DFT results

Calculations on fluorite-type SnO2 (Fm-3m, no. 225) with rSCAN (remark: doubtful: it includes the strain energy of another functional's geometry) yield a ΔHf of -1.62 eV per atom. When SnO2 (rutile, P42/mnm) is measured, the formation enthalpy is -138.8 kcal/mol. With PET-MAD-S 1.6+D3(BJ) (machine-learned potential), we obtain for C9H6FeO8 (P-1, no. 2) (at a pressure of 0.5 GPa) (remark: without LO-TO splitting) a highest Γ-point phonon frequency of 3178 cm-1. Calculations on Ba3 Nb2 O9 Ti1 (P-3m1, no. 164) with r²SCAN yield a density of states N(E) averaged over approximately EF ± 0.4 eV of 0.239 states/eV per atom, a Hill shear modulus of 104.9 GPa, a VRH Young's modulus of 263.4 GPa, a single-crystal elastic constant C11 of 317.6 GPa, a single-crystal elastic constant C12 of 108.8 GPa and a single-crystal elastic constant C13 of 112.2 GPa. Calculations on Ga3 In5 Te8 (Pm, no. 6) (+1.5% biaxial strain parallel to (001), zero out-of-plane strain) with HSE06 yield a calculated band gap Eg of 0.00 eV. With PBEsol, we obtain for Cu1 Mn1 Pd4 (P-1, no. 2) a cell volume per atom of 13.9 Å3/atom. With SevenNet-l3i5 (machine-learned potential), we obtain for Ir1 O2 (P4_2/mnm, no. 136) a cell volume per atom of 11.0 Å3/atom. As measured, it has a volume of 10.68 Å³/atom (diffraction). Calculations on Al3 Mo2 (I4/mmm, no. 139) (biaxially strained by -1.2% in the (001) plane) with r²SCAN yield a lattice constant a of 3.287 angstrom, a length of lattice vector c of 13.94 angstrom, a mass density of 6.019 g/cm^3, a mean nearest-neighbor separation of 2.650 angstrom, a d_min(Al–first shell) of 2.656 angstrom and a distance from aluminum to the furthest atom in its first coordination sphere of 2.957 angstrom. With PET-OMat-S (machine-learned potential), we obtain for Al2 Co1 Ir1 (P4/mmm, no. 123) (+3% biaxial strain parallel to (001), zero out-of-plane strain) an elastic strain energy of 30.06 meV atom⁻¹ and a mean in-plane stress σ∥ (positive = tensile) of 11.76 GPa. With PET-OMAD-S (machine-learned potential), we obtain for In3 Si1 Sn4 (Cmmm, no. 65) (remark: doubtful) a Hill shear modulus of 8.48 GPa, a VRH Young's modulus of 24.06 GPa, a Poisson's ratio (Voigt–Reuss–Hill average) of 0.419, a longitudinal wave velocity of the polycrystalline aggregate of 2.925 km s⁻¹, a transverse elastic wave velocity in the polycrystal of 1.090 km s⁻¹ and a Debye temperature ΘD from the average sound velocity of 126.6 K. With PBEsol, we obtain for As4 Hf2 Pd4 Ti1 (Pm, no. 6) a cell volume per atom of 17.0 Å3/atom. With HSE06, we obtain for Ga1 N1 Nb3 (Cmcm, no. 63) (biaxially strained by -0.8% in the (001) plane) a cell volume per atom of 14.2 Å3/atom. With r2SCAN+D3(BJ), we obtain for TiPtTe4 (P2/m) a ΔHf of -0.53 eV per atom. Calculations on Cs1 La1 S1 Te1 (R3m, no. 160) (biaxially strained by -2.4% in the (0001) plane) with CHGNet 0.3.0 (machine-learned potential) yield an elastic strain energy of 3.806 meV atom⁻¹ and a mean in-plane stress σ∥ (positive = tensile) of -0.710 GPa. With rSCAN, we obtain for Cr1 Pt2 W1 (Cmmm, no. 65) (remark: not the ground state) a density of states N(E) averaged over approximately EF ± 0.2 eV of 0.827 states/eV per atom, an average Fermi velocity of 3.444 10⁵ m/s, a spin polarisation near the Fermi level of 32.37 % and a largest single-site spin moment (m_max) of 3.114 Bohr magnetons. Calculations on Cd1 Se2 Zn1 (Pmc2_1, no. 26) with LDA (remark: doubtful: it includes the strain energy of another functional's geometry) yield a ΔHf of -0.57 eV per atom. Calculations on Ir5 Mn1 Ta2 (Amm2, no. 38) with PBEsol yield a magnetic moment per atom of 0.27 μB/atom. With PBEsol, we obtain for B4 Ta3 (Immm, no. 71) (biaxially strained by -1.2% in the (001) plane) a cell volume per atom of 10.0 Å3/atom. Experimentally, unstrained B4 Ta3 (Immm) has a volume of 10.30 Å³/atom (diffraction). With r²SCAN, we obtain for Hg4 Pb1 S2 Se4 Zn1 (Cm, no. 8) an electron effective mass of 0.26 m_0. Calculations on O1 Ti3 Zr1 (Pm-3m, no. 221) with rMS-RPBEl yield a ΔHf of -1.00 eV per atom. With HSE06+D3(BJ), we obtain for NaCl-type HgS a density of states N(E) averaged over approximately EF ± 0.2 eV of 0.307 states/eV per atom, an average Fermi velocity of 5.774 10⁵ m/s and an energy difference ΔE with respect to the P3221 phase of 146.7 meV atom⁻¹. With MACE-MPA-0 (machine-learned potential), we obtain for Al7 Co2 Ni3 Pt2 (P4/mmm, no. 123) a single-crystal elastic constant C44 of 103.5 GPa, a Poisson's ratio (Voigt–Reuss–Hill average) of 0.344, a longitudinal wave velocity of the polycrystalline aggregate of 5.757 km s⁻¹, a transverse elastic wave velocity in the polycrystal of 2.805 km s⁻¹ and a Debye temperature ΘD from the average sound velocity of 403.2 K. With HSE06+BSE, we obtain for C1 Cl6 Ga4 O1 (R3m, no. 160) a binding energy of the first direct exciton of 1.140 eV, a lowest optically allowed excitonic transition energy of 2.640 eV and a n(589 nm) with excitonic effects of 2.232. Calculations on Ag1 F6 Ru1 (P-31c, no. 163) (at a pressure of 10 GPa) with HSE06 yield an electron effective mass of 2.88 m_0. With rev-vdW-DF2, we obtain for Ac2 I2 Si1 (P-3m1, no. 164) a Hill shear modulus of 11.64 GPa, a VRH Young's modulus of 29.67 GPa, a single-crystal elastic constant C11 of 52.15 GPa, a single-crystal elastic constant C12 of 16.73 GPa and a single-crystal elastic constant C13 of 11.48 GPa. With PBEsol, we obtain for Pd3Si (Pm-3m) a ΔHf of -0.48 eV per atom. Experiment gives Pd3Si (Pnma) a formation enthalpy of -253 kJ/mol, or -0.655 eV/atom (298 K). With SevenNet-l3i5 (machine-learned potential), we obtain for Co1 Ru1 Si1 (P4/nmm, no. 129) (biaxially strained by +1.5% in the (001) plane) a cell volume per atom of 12.7 Å3/atom. With r²SCAN, we obtain for Ca4 Ga1 O8 Ta1 (Cmmm, no. 65) a 50th-percentile optical transition energy of 8.676 eV. With r2SCAN+rVV10, we obtain for ZrPt4S7Se3 (P3m1) a ΔHf of -0.73 eV per atom. Calculations on P1 Sb1 (C2/m, no. 12) (at a pressure of 0.5 GPa) with HSE06 yield a calculated band gap Eg of 0.00 eV. With PBEsol, we obtain for IrRh6In (P4/mmm) a lowest ω_opt(Γ) (< 0 if imaginary) of 105.3 cm-1. Calculations on Al2 As3 In3 N2 (R3m, no. 160) (in the unit cell of In3Al2N2P3) with r²SCAN yield a mean nearest-neighbor separation of 2.212 angstrom and an average distance from the As site to its 4 nearest neighbors of 2.425 angstrom. With MS1, we obtain for t-ZrO2 (+1.5% shear, axes [001] and [110]) (remark: doubtful) a harmonic mean of the directional hole effective masses of 1.517 m_0.